Computed values

With PET-OMAD-S (machine-learned potential), we obtain for YSc2InN4 (space group I4/mmm) (remark: without LO-TO splitting) a highest Γ-point phonon frequency of 546 cm⁻¹.
With PET-OMat-S (machine-learned potential), we obtain for IrCoSi2 (space group P21) (remark: without LO-TO splitting) a highest Γ-point phonon frequency of 412 cm⁻¹.
With GGA-PBEsol, we obtain for Pd5ZnSe (space group P4/mmm) (remark: without LO-TO splitting) a highest Γ-point phonon frequency of 231 cm⁻¹.
Calculations on ordered K0.5Li0.5NbO3 (space group R3) with GGA-PBE (remark: doubtful; without LO-TO splitting) yield a highest Γ-point phonon frequency of 889 cm⁻¹.
Calculations on ordered Mg0.2Cd0.8O (space group I-4m2) with PET-OMat-S (machine-learned potential) (remark: without LO-TO splitting) yield a highest Γ-point phonon frequency of 498 cm⁻¹.
Calculations on SnGe2SiO8 (space group Immm) with SevenNet-0 (machine-learned potential) (remark: without LO-TO splitting) yield a highest Γ-point phonon frequency of 818 cm⁻¹.
Calculations on ordered HgS0.2Te0.8 (space group R3m) with SevenNet-l3i5 (machine-learned potential) (remark: without LO-TO splitting) yield a highest Γ-point phonon frequency of 217 cm⁻¹.
Calculations on ordered Sr0.5Ca0.5O (space group R-3m) with rigid-ion Morse (force field) (remark: without LO-TO splitting) yield a highest Γ-point phonon frequency of 509 cm⁻¹.
Calculations on ThIrZn (space group P-62m) with GGA-PBEsol (remark: without LO-TO splitting) yield a highest Γ-point phonon frequency of 184 cm⁻¹.
Calculations on HfNb2CN2 (space group P-3m1) with PET-OMat-S (machine-learned potential) (remark: without LO-TO splitting) yield a highest Γ-point phonon frequency of 633 cm⁻¹.
With SevenNet-l3i5 (machine-learned potential), we obtain for CdIn2GeO6 (space group P-6m2) (remark: without LO-TO splitting) a highest Γ-point phonon frequency of 713 cm⁻¹.
With GGA-PBEsol, we obtain for Ca3AsSb (space group Pm-3m) (uniaxial [110] strain of -1.2%) (remark: without LO-TO splitting) a highest Γ-point phonon frequency of 322 cm⁻¹.
Calculations on Hg2CuSn (space group Fm-3m) with GGA-PBE (remark: without LO-TO splitting) yield a highest Γ-point phonon frequency of 80 cm⁻¹.
With GGA-PBEsol, we obtain for CaYSbS (space group P4/mmm) (remark: without LO-TO splitting) a highest Γ-point phonon frequency of 269 cm⁻¹.
With GGA-PBEsol, we obtain for hexagonal close-packed Pt (remark: without LO-TO splitting) a highest Γ-point phonon frequency of 181 cm⁻¹.
With EAM (force field), we obtain for B11 ZrAg (remark: doubtful: it relaxed to a cell whose proportions differ from the given one's by over 8%; without LO-TO splitting) a highest Γ-point phonon frequency of 193 cm⁻¹.
In experiments on SrO (Fm-3m), the highest zone-centre phonon is 227 cm⁻¹ (infrared dielectric response). With DFT-LDA, we obtain for SrO (space group P4/nmm) (remark: without LO-TO splitting) a highest Γ-point phonon frequency of 390 cm⁻¹.
Calculations on purple plague (AuAl2) with DFT-LDA (remark: without LO-TO splitting) yield a highest Γ-point phonon frequency of 272 cm⁻¹.
With PET-OMAD-S (machine-learned potential), we obtain for a two-dimensional crystal of SnO (remark: without LO-TO splitting) a highest Γ-point phonon frequency of 468 cm⁻¹.
With Stillinger-Weber (force field), we obtain for Cd4HgSe5 (space group Cm) (remark: without LO-TO splitting) a highest Γ-point phonon frequency of 255 cm⁻¹.
With PET-OMAD-S (machine-learned potential), we obtain for SrGa2 (space group P6/mmm) (remark: without LO-TO splitting) a highest Γ-point phonon frequency of 223 cm⁻¹.
In experiments on HfS2 (P-3m1), the highest zone-centre phonon is 336 cm⁻¹ (single crystal, Raman scattering). With DFT-LDA, we obtain for CdI2-type HfS2 (remark: without LO-TO splitting) a highest Γ-point phonon frequency of 335 cm⁻¹.
Experimentally, unstrained Ge (4-layer polytype, P63/mmc) has a highest zone-centre phonon of 299 cm⁻¹ (powder, Raman). Calculations on hexagonal-diamond Ge (space group P63/mmc) (under +4.5% shear between [1-100] and [0001]) with Tersoff (force field) (remark: without LO-TO splitting) yield a highest Γ-point phonon frequency of 339 cm⁻¹.
With PET-MAD-S 1.6+D3(BJ) (machine-learned potential), we obtain for ordered GaP0.6Sb0.4 (space group R3m) (remark: without LO-TO splitting) a highest Γ-point phonon frequency of 383 cm⁻¹.